[revTPSS] MgMn2O4 [I41/amd]: volume per atom = 10.9 Å³/atom; vs expt.: volume 10.88 Å³/atom (diffraction)